DFT results

crystal; symmetry; system; functional; result; observed
monoclinic MgZnSi2N4; Pc; P = 10 GPa; r2SCAN+rVV10; cell volume per atom 9.9 Å³ per atom; -
trigonal AuCdVF6; P-31c; -; PBE+U; largest on-site spin moment 1.890 μ_B; -
rhombohedral HfZrO4; R-3m; -; SCAN; cell volume per atom 10.7 Å³ per atom; -
cubic perovskite BaZrO3; -; under 8 GPa pressure, Pm-3m starting geometry; PBEsol; cell volume per atom 14.1 Å³ per atom; BaZrO3 (Pm-3m) at ambient pressure: volume = 14.73 Å³/atom (diffraction)
tetragonal IrCoNiSi6; I4mm; biaxial ε∥ = +3%, (001) plane; PBE; "lattice parameter a 3.985 Å; lattice constant c 16.16 Å; density ρ 6.190 g/cc; mean nearest-neighbor separation 2.381 Å; minimum first-shell coordination distance d_min of Co 2.344 Å; longest Co bond length in the first coordination shell 2.390 Å"; -
cubic Nb3Sn; Pm-3m; biaxial ε∥ = -1%, (111) plane; r2SCAN; cell volume per atom 18.5 Å³ per atom; unstrained Nb3Sn (Pm-3n): volume = 18.42 Å³/atom (diffraction)
rhombohedral LaFeO3; R-3c; -; PET-OMat-S (machine-learned potential); cell volume per atom 12.5 Å³ per atom; LaFeO3 (Pnma): volume = 12.14 Å³/atom (275 K, diffraction)
trigonal WMo3N4; P-3m1; -; PET-OMAD-S (machine-learned potential); incompressibility 352 GPa; -
rhombohedral Ag3SBr; R3; -; PBEsol; "C33 69.08 GPa; C44 12.01 GPa; νH 0.392; aggregate compressional wave velocity VP 3.333 km s⁻¹; isotropic aggregate VS 1.402 km s⁻¹; Debye temperature from elastic constants 170.8 K"; -
orthorhombic tridymite (SiO2); C222_1; -; PW91; cell volume per atom 15.6 Å³ per atom; volume = 15.08 Å³/atom (diffraction)
B2 IrAl; Pm-3m; at 5 GPa; r2SCAN; "electronic DOS in a window of about ±0.2 eV centered on the Fermi energy 0.219 states/eV per atom; avg. Fermi velocity vF 5.213 10⁵ m/s; Tm 2876 K"; IrAl (Pm-3m) at ambient pressure: melting point = 2393 K (phase-diagram study by thermal analysis)
triclinic K2Li8TaNbO10; P1; -; SevenNet-0 (machine-learned potential); cell volume per atom 11.4 Å³ per atom; -